Computed values

Crystal	Symmetry	Functional	Result	experiment
C3IN	P21/m	HSE06+D3	computed minimum direct energy gap 4.405 eV	-
cubic Mo3P	Pm-3n	DFT-HSE06	mean atomic volume 14.0 Å³ per atom	Mo3P (I-42m): volume 14.46 Å³/atom (173 K, diffraction)
orthorhombic Ge3Pb2C3	Fmm2	DFT-r2SCAN	density 7.917 g/cm³; mean nearest-neighbour distance 2.148 Å; a-axis lattice constant 7.192 Å; cell parameter along the b axis 7.415 Å; unit-cell edge length c 10.51 Å; ⟨d⟩ from the Pb site to its 3 NNs 2.327 Å	-
rhombohedral perovskite KNbO3	-	r²SCANh	computed minimum direct energy gap 4.475 eV	-